We ran PET-OMAD-S (machine-learned potential) on RuRhPt$_2$ [P4/mmm, No. 123] and found that its bulk modulus is 291 GPa.

When IrCuAl$_2$ [Cmme, No. 67] is calculated with LDA (VWN), the density of states within about 0.2 eV of the Fermi level is 0.083 states/eV per atom.

We ran DFT-r2SCAN on V$_2$Pd [P4/nmm, No. 129] (at p = 4 GPa) and found that its lowest optical phonon at the zone centre (negative if imaginary) is 88.99 cm⁻¹.

When In$_3$GaTe$_2$SeS [Cm, No. 8] is calculated with rVV10, the volume is 32.4 Å³ per atom.

When TiRuNiAl [P4mm, No. 99] is calculated with TPSS, the density of states within about 0.2 eV of the Fermi level is 0.364 states/eV per atom and the mean Fermi velocity is 3.773 10⁵ m/s.

We ran DFT-HSE06 on Sr$_2$Ag$_3$ [Immm, No. 71] (remark: doubtful: it relaxed to a cell whose proportions differ from the given one's by over 8%) and found that its calculated band gap is 0.00 eV.

We ran DFT (LDA) on PdMgSn [F$\bar{4}$3m, No. 216] and found that its density of states within about 0.2 eV of the Fermi level is 0.418 states/eV per atom and its mean Fermi velocity is 10.08 10⁵ m/s.

When LaTi$_3$ [Cmmm, No. 65] is calculated with DFT-PBEsol, the lowest optical phonon at the zone centre (negative if imaginary) is 54.11 cm⁻¹.

We ran rVV10 on Ti2SSeTe2 [P3m1] and found that its volume is 24.8 Å³ per atom.

We ran DFT-r2SCAN on fluorite-type cobalt disilicide [Fm$\bar{3}$m, No. 225] ([111] axis strained uniaxially by -1%) and found that its resistivity from phonons at 300 K (in the basal plane) is 8.879 μΩ cm, its resistivity from phonons at 300 K (along c) is 8.830 μΩ cm, its electron-phonon coupling constant λ is 0.387 and its electrons' mean free path at 300 K is 11.19 nm. As measured, unstrained CoSi2 (fluorite, Fm-3m) has a resistivity of 15 μΩ cm (298 K, approximate).

We ran DFT-r2SCAN on Sr$_6$SiGeO$_2$ [Imm2, No. 44] (at p = 2 GPa) and found that its lowest optical phonon at the zone centre (negative if imaginary) is 10.09 cm⁻¹.

We ran DFT-PBEsol on tetragonal Sr$_2$ZnMoO$_6$ and found that its energy of formation is -2.44 eV per atom.

When krypton [Pm$\bar{3}$n, No. 223] (at p = 3 GPa) is calculated with optPBE-vdW (remark: without LO-TO splitting), the top optical phonon is 147 cm⁻¹.

We ran DFT-r2SCAN on TiZr3SSe7 [P3m1] (+0.5% biaxial strain in the (0001) plane) and found that its calculated smallest direct gap is 0.426 eV.

When BaPd$_2$Ag$_4$ [I4/mmm, No. 139] is calculated with DFT-HSE06, the calculated band gap is 0.00 eV.

When CeScSi [I4/mmm, No. 139] ((001)-plane biaxial strain: -2%) is calculated with DFT-PBEsol, the density of states within about 0.2 eV of the Fermi level is 2.958 states/eV per atom, the spin polarisation near the Fermi level is 45.40 %, the largest spin moment on one atom is 0.595 μB, the energy relative to the unstrained cell is 6.676 meV/atom and the mean in-plane stress, positive in tension is -2.580 GPa. In the lab, unstrained CeScSi (P-1) shows an ordered moment of 1.51 μB (for Ce, 1.5 K, neutron powder diffraction).

When Mg$_2$CdZnS$_4$ [Cm, No. 8] is calculated with DD-r2SCANH, the calculated smallest direct gap is 4.222 eV.

When MgZnS2 [R3m] is calculated with PET-OMAD-S (machine-learned potential), the energy of formation is -1.11 eV per atom.

When Ag$_3$TiF$_7$ [R3m, No. 160] is calculated with DFT-PBEsol, the static permittivity is 11.0.

We ran PET-OMat-S (machine-learned potential) on NbV$_2$N [C2/m, No. 12] and found that its bulk modulus is 211 GPa.

When antiperovskite Lu3AlC [Pm-3m] is calculated with DFT-HSE06, the volume is 21.4 Å³ per atom.

When Nb$_2$WMo [P4/mmm, No. 123] is calculated with DFT-r2SCAN, the resistivity from phonons at 300 K (in the basal plane) is 4.616 μΩ cm, the resistivity from phonons at 300 K (along c) is 4.878 μΩ cm, the electron-phonon coupling constant λ is 0.267 and the electrons' mean free path at 300 K is 15.92 nm.

We ran HISS on Ta$_3$VW$_2$C$_3$ [P3m1, No. 156] and found that its volume is 12.6 Å³ per atom.

When Sc$_3$RuAg$_2$ [P4/mmm, No. 123] ([001] axis strained uniaxially by -1%) is calculated with DFT-PBEsol, the density of states within about 0.2 eV of the Fermi level is 0.654 states/eV per atom, the energy relative to the unstrained cell is 0.423 meV/atom and the uniaxial stress, positive in tension is -0.881 GPa.